Calculated properties

At the HSE06@PBE level, ordered In0.75Ga0.25Se0.5S0.5 in P3m1, #156 shows a calculated band gap of 1.24 eV.
At the HSE06@PBE level, Ge3Si3N8 in Imm2 shows a calculated band gap of 3.52 eV.
According to HSE06@PBE, SrPbZr2O6 in Pmm2, #25 has a calculated band gap of 4.83 eV.
At the PBE level, Rb3TaNb2O9 in Cm, #8 (cell parameters taken from K3TaNb2O9) shows a calculated band gap of 2.01 eV.
According to LDA, AgCuMn2As2 in Pm, #6 has a calculated band gap of 0.00 eV.
At the HSE06 level, zinc-blende CdS in F-43m, #216 shows a calculated band gap of 1.86 eV. Measurements on it find a band gap of 2.46 eV (zincblende, 300 K, direct).
According to HSE06, FeSi-type RuSi in P213, #198 has a calculated band gap of 0.75 eV. In experiments on it, the band gap is 0.31 eV (activated resistivity).
At the r²SCAN+rVV10 level, Ta3AlC2 MAX phase shows a calculated band gap of 0.00 eV.
At the WC level, SnMoS4 in Imma (at 1.5 GPa) shows a calculated band gap of 0.00 eV.
At the GW (G0W0@PBE) level, wurtzite MgS in P63mc (started as wurtzite) shows a calculated band gap of 5.13 eV.
According to HSE06@PBE, wurtzite AlSb (biaxially strained by +2% in the (10-10) plane) (remark: doubtful: the k-points may have missed a band edge, or a crossing of bands) has a calculated band gap of 1.43 eV. As measured, unstrained AlSb (F-43m) has a band gap of 1.62 eV (300 K).
At the HSE06@PBE level, ordered Hf0.5Zr0.5GeO4 in I-4, #82 (biaxially strained by -1.5% in the (001) plane) shows a calculated band gap of 6.07 eV.
At the PBEsol level, GeSiCSn in Cm, #8 (biaxially strained by +1.5% in the (001) plane) shows a calculated band gap of 0.00 eV.
According to PBEsol, ordered WVGe1.5Si2.5 in Pm, #6 has a calculated band gap of 0.00 eV.
At the HSE06@PBE level, TlGaTeSe in Ama2 shows a calculated band gap of 0.73 eV.
At the GW (G0W0@PBEsol) level, cubic CdSe in F-43m, #216 shows a calculated band gap of 1.31 eV. In the lab, it shows a band gap of 1.7 eV (sphalerite, 300 K, direct).
At the PBEsol level, ordered Cd0.8Zn0.2Se0.2S0.8 in Cm, #8 ([010] axis strained uniaxially by -1.2%) shows a calculated band gap of 0.88 eV.
According to GW (G0W0@PBE), Li3Bi in P63/mmc (+1.6% uniaxial strain along [11-20]) has a calculated band gap of 0.79 eV. Measurements on unstrained Li3Bi (Fm-3m) find a band gap of 0.7 eV (thermal gap).
At the GW (G0W0@PBE) level, SnSi2Ge3 in Imm2, #44 (biaxially strained by +1.2% in the (001) plane) shows a calculated band gap of 0.65 eV.
According to HSE06@PBE, h-BN in P63/mmc (-1.5% uniaxial strain along [1-100]) has a calculated band gap of 4.85 eV. Experimentally, unstrained BN (hexagonal layered, P63/mmc) has a band gap of 6.08 eV (two-photon excitation spectroscopy).
At the GFN1-xTB (tight binding) level, B6N5As in R32, #155 shows a calculated band gap of 1.31 eV.
According to vdW-DF-cx, Sr2CaWO6 in Fm-3m, #225 has a calculated band gap of 2.73 eV. In experiments on Sr2CaWO6 (double perovskite, P21/c), the band gap is 3.51 eV (powder, optical gap quoted from earlier work).
At the SCAN level, NiSi2 in Fm-3m (-1.5% biaxial strain in the (001) plane) shows a calculated band gap of 0.00 eV.
According to HSE06@PBE, ordered In0.25Ga0.25Al0.5P in Pm, #6 ([010] axis strained uniaxially by +0.75%) has a calculated band gap of 2.22 eV.
At the WC level, LiH in Fm-3m shows a calculated band gap of 2.83 eV.
According to HSE06, ZrHfO4 in I41/a has a calculated band gap of 5.97 eV.
According to PBE0@PBE, GaAl3N4 in P3m1 has a calculated band gap of 5.38 eV. When Al0.75Ga0.25N (alloy, wurtzite, P63mc) is measured, the band gap is 5.25 eV (film, 300 K, deep-UV photoluminescence).
At the HSE06@PBE level, Zr3SnO8 in R-3, #148 shows a calculated band gap of 5.36 eV.
At the PBEsol level, PdSnSb2 in R3m, #160 (under +0.75% shear between [11-20] and [1-100]) shows a calculated band gap of 0.00 eV.
At the PBE0@PBE level, Ag3AsSe3 in R3c, #161 shows a calculated band gap of 2.11 eV.
At the HSE06 level, a 2D slab of NiPO3 (cell parameters taken from TiPO3) shows a calculated band gap of 4.03 eV.
According to HSE06@PBE, GeZrO3 in I4/m (at 1 GPa) has a calculated band gap of 2.87 eV.